Crystal, Space group, System, experiment, Theory, Remark, Result
Ni3Se4, "Fd-3m, cubic", +1.5% biaxial strain in the (001) plane, unstrained Ni3Se4 (C2/m): volume 16.79 Å³/atom (diffraction), HSE06 hybrid DFT, -, volume per atom 17 A^3/atom
Mg2MnIBr5, "Cm, monoclinic", spins alternating (001) planes, -, MS0, doubtful: it includes the strain energy of another functional's geometry, total energy relative to the ferromagnetically initialized calculation -3.44 meV per Mn atom
Nb3Mo13, "Amm2, orthorhombic", at 10 GPa, -, DFT (PBEsol), -, electronic density of states near the Fermi level (within about 0.4 eV) 0.547 states/eV per atom
V2Re2Mo3, "C2/m, monoclinic", -, -, SCAN+rVV10, -, electronic density of states near the Fermi level (within about 0.2 eV) 0.554 states/eV per atom
Fe3AlSn2, P6/mmm, -, -, WC, -, formation energy per atom -0.1 eV/atom
ZrNbSe4, "P2/m, monoclinic", -, -, rev-vdW-DF2, -, electronic density of states near the Fermi level (within about 0.2 eV) 0.444 states/eV per atom
N, "P63/mmc, hexagonal", +1% biaxial strain in the (0001) plane, -, PET-OMat-S+D3(BJ) (machine-learned potential), -, strain energy per atom 0.048 meV per atom; average in-plane stress (tensile positive) 0.016 GPa
YPt2Sn, P63/mmc, -1.5% uniaxial strain along [1-100], -, r2SCAN meta-GGA, -, mean ε_trans 0.547 %
Ca4Bi2O, I4/mmm, +1% uniaxial strain along [100], -, HSE06 hybrid DFT, -, electron band mass 0.24 mₑ
ordered Ti5Zn4Al0.5Ga0.5, "I4/mmm, tetragonal", -, -, r2SCAN+SOC, -, electronic density of states near the Fermi level (within about 0.4 eV) 0.898 states/eV per atom
Hf2NbS5Te, "Cm, monoclinic", -, -, v2-sregTM, -, electronic density of states near the Fermi level (within about 0.2 eV) 0.397 states/eV per atom
ZrMo2C2, Immm, -, -, HSE06 hybrid DFT, -, formation energy per atom -0.4 eV/atom